First-principles data

[HSE06@PBE] boron nitride in P6_3/mmc: calculated direct band gap = 4.924 eV [measured: BN (hexagonal (layered), P63/mmc): smallest direct gap 6.42 eV (film, 300 K, photocurrent excitation spectroscopy)]